Task: estimate the r2SCAN result for AgIn$_4$ in R$\bar{3}$m.
Answer: mean density of states in a window of roughly ±0.2 eV centred on E$_F$ 0.433 states/eV per atom

Task: estimate the PBEsol result for CsCl-type lead selenide (P = 2 GPa) (remark: doubtful).
Answer: mean density of states in a window of roughly ±0.2 eV centred on E$_F$ 0.495 states/eV per atom

Task: estimate the mBEEF result for CdRuGa in Cmcm.
Answer: mean density of states in a window of roughly ±0.2 eV centred on E$_F$ 0.354 states/eV per atom

Q: What does optB88-vdW give for Ta$_3$WC$_4$ in Pm$\bar{3}$m?
A: The mean density of states in a window of roughly ±0.2 eV centred on E$_F$ is 0.365 states/eV per atom.

Task: estimate the r²SCAN+rVV10 result for BaPb$_5$ in P6/mmm.
Answer: mean density of states in a window of roughly ±0.2 eV centred on E$_F$ 0.459 states/eV per atom

Q: What does PBEsol give for TaCoGe$_2$ in P4/nmm?
A: The mean density of states in a window of roughly ±0.2 eV centred on E$_F$ is 0.512 states/eV per atom, the G$_{Hill}$ is 101.7 GPa, the aggregate Young's modulus Y (VRH) is 257.3 GPa, the stiffness matrix element C11 is 288.5 GPa, the stiffness matrix element C12 is 140.6 GPa and the stiffness matrix element C13 is 128.9 GPa.

Q: What does LDA give for SrCuMnGe$_2$ in I$\bar{4}$m2 (uniaxial [001] strain of +3%)?
A: The mean density of states in a window of roughly ±0.2 eV centred on E$_F$ is 0.613 states/eV per atom, the spin polarisation near the Fermi level is -4.09 %, the largest on-site spin moment is 2.641 μ_B, the magnetocrystalline anisotropy energy (MAE, easy axis positive) is -0.028 meV atom⁻¹, the MCA energy density (+ easy axis, − easy plane) is -0.248 MJ/m³ and the μ$_{orb}$ of the most magnetic element is 0.018 μ_B.

Task: estimate the rev-vdW-DF2 result for Sb$_3$Te$_4$ in R$\bar{3}$m (in the unit cell of Sb$_3$Se$_4$).
Answer: mean density of states in a window of roughly ±0.2 eV centred on E$_F$ 0.456 states/eV per atom

Q: What does LAK give for MnFe$_5$Ni$_2$ in I4/mmm?
A: The mean density of states in a window of roughly ±0.2 eV centred on E$_F$ is 0.605 states/eV per atom, the spin polarisation near the Fermi level is -53.69 % and the largest on-site spin moment is 2.942 μ_B.

Task: estimate the PBEsol result for MoAu$_5$ in Cmmm (remark: not the ground state).
Answer: mean density of states in a window of roughly ±0.2 eV centred on E$_F$ 0.809 states/eV per atom, spin polarisation near the Fermi level -14.12 %, G$_{Hill}$ 34.09 GPa, aggregate Young's modulus Y (VRH) 96.02 GPa, largest on-site spin moment 1.390 μ_B and Hill-averaged Poisson ratio 0.408

Q: What does rSCAN give for Pd$_3$Zn$_2$In in P4/mmm (uniaxial [100] strain of -3.6%)?
A: The mean density of states in a window of roughly ±0.2 eV centred on E$_F$ is 0.287 states/eV per atom.

Q: What does LDA give for NpAsTe in P4/nmm?
A: The mean density of states in a window of roughly ±0.2 eV centred on E$_F$ is 2.890 states/eV per atom, the spin polarisation near the Fermi level is 92.37 % and the largest on-site spin moment is 3.333 μ_B.

Task: estimate the MS2 result for CsCl-type PtTi (P = 16 GPa).
Answer: mean density of states in a window of roughly ±0.2 eV centred on E$_F$ 1.189 states/eV per atom and average v$_F$ 4.428 10⁵ m/s

Task: estimate the vdW-DF-cx result for In$_2$CoNiSn$_2$ in R3m.
Answer: mean density of states in a window of roughly ±0.2 eV centred on E$_F$ 0.603 states/eV per atom

Q: What does LDA give for NbWMoSe$_6$ in P3m1?
A: The mean density of states in a window of roughly ±0.2 eV centred on E$_F$ is 0.309 states/eV per atom.

Q: What does WC give for Rh2Co3 in I4/mmm?
A: The mean density of states in a window of roughly ±0.2 eV centred on E$_F$ is 1.302 states/eV per atom, the spin polarisation near the Fermi level is -23.98 % and the largest on-site spin moment is 1.784 μ_B.

Q: What does LDA give for gold diantimonide in Fm$\bar{3}$m?
A: The mean density of states in a window of roughly ±0.2 eV centred on E$_F$ is 0.318 states/eV per atom and the average v$_F$ is 11.35 10⁵ m/s.

Q: What does LDA give for YCuO$_3$ in Pm$\bar{3}$m?
A: The mean density of states in a window of roughly ±0.2 eV centred on E$_F$ is 0.196 states/eV per atom.

Task: estimate the PBEsol+SOC result for L12 Ni3Sn in Pm-3m (+0.5% biaxial strain in the (001) plane) (remark: doubtful: the average over energy may be far from the value at the Fermi level itself, and can even change the other way).
Answer: mean density of states in a window of roughly ±0.2 eV centred on E$_F$ 0.705 states/eV per atom

Task: estimate the HISS+SOC result for Ba$_2$IrO$_4$ in I4/mmm (biaxial ε$_∥$ = +2%, (001) plane).
Answer: mean density of states in a window of roughly ±0.2 eV centred on E$_F$ 0.208 states/eV per atom, strain-induced change in total energy 11.15 meV atom⁻¹ and mean in-plane normal stress in the tension-positive convention 5.542 GPa

Q: What does r2SCAN give for NbAu$_5$ in Cmmm?
A: The mean density of states in a window of roughly ±0.2 eV centred on E$_F$ is 0.802 states/eV per atom.

Q: What does HSE12s+SOC give for LaPt in P63/mmc?
A: The mean density of states in a window of roughly ±0.2 eV centred on E$_F$ is 0.449 states/eV per atom and the average v$_F$ is 5.638 10⁵ m/s.

Q: What does PBEsol give for SrGa$_6$ in P4/mmm?
A: The mean density of states in a window of roughly ±0.2 eV centred on E$_F$ is 0.326 states/eV per atom.

Task: estimate the LDA result for rock-salt zinc telluride in Fm$\bar{3}$m.
Answer: mean density of states in a window of roughly ±0.2 eV centred on E$_F$ 0.491 states/eV per atom, G$_{Hill}$ 29.72 GPa, aggregate Young's modulus Y (VRH) 78.31 GPa, stiffness matrix element C11 130.9 GPa, stiffness matrix element C12 41.87 GPa and stiffness matrix element C44 22.56 GPa
When ZnTe (F-43m) is measured, the shear modulus is 23.4 GPa and the Young's modulus is 61.1 GPa.

Q: What does WC give for U$_2$Ir$_2$Ga in P4/mbm?
A: The mean density of states in a window of roughly ±0.2 eV centred on E$_F$ is 1.855 states/eV per atom, the spin polarisation near the Fermi level is 38.10 % and the largest on-site spin moment is 0.481 μ_B.

Q: What does r2SCAN give for Co$_2$Fe$_5$Pd$_3$ in P2/m?
A: The mean density of states in a window of roughly ±0.2 eV centred on E$_F$ is 0.556 states/eV per atom, the spin polarisation near the Fermi level is -57.90 % and the largest on-site spin moment is 3.218 μ_B.

Task: estimate the PBEsol result for NiBiNO in P4/nmm (P = 12 GPa).
Answer: mean density of states in a window of roughly ±0.2 eV centred on E$_F$ 0.266 states/eV per atom

Task: estimate the PBEsol result for Hf$_4$InC$_2$Bi in P$\bar{6}$m2.
Answer: mean density of states in a window of roughly ±0.2 eV centred on E$_F$ 0.292 states/eV per atom

Q: What does mTASK give for TiMoPbC in P6$_3$mc?
A: The mean density of states in a window of roughly ±0.2 eV centred on E$_F$ is 0.317 states/eV per atom.

Q: What does HSE06 give for K$_2$Au in P6/mmm?
A: The mean density of states in a window of roughly ±0.2 eV centred on E$_F$ is 0.326 states/eV per atom, the average v$_F$ is 7.704 10⁵ m/s, the stiffness matrix element C11 is 12.50 GPa, the stiffness matrix element C12 is 19.13 GPa, the stiffness matrix element C13 is 2.13 GPa and the stiffness matrix element C33 is 25.08 GPa.

Task: estimate the PBEsol result for Mo$_5$Al$_2$C$_2$N in R$\bar{3}$m (P = 10 GPa).
Answer: mean density of states in a window of roughly ±0.2 eV centred on E$_F$ 0.757 states/eV per atom

Q: What does r2SCAN give for B1 neptunium monosulfide (biaxial ε$_∥$ = +0.8%, (001) plane)?
A: The mean density of states in a window of roughly ±0.2 eV centred on E$_F$ is 1.859 states/eV per atom, the average v$_F$ is 1.603 10⁵ m/s, the spin polarisation near the Fermi level is 73.07 %, the largest on-site spin moment is 3.663 μ_B, the strain-induced change in total energy is 2.266 meV atom⁻¹ and the mean in-plane normal stress in the tension-positive convention is 1.893 GPa.
In the lab, unstrained NpS (Fm-3m) shows an ordered moment of 0.9 μB (for Np, 4.2 K).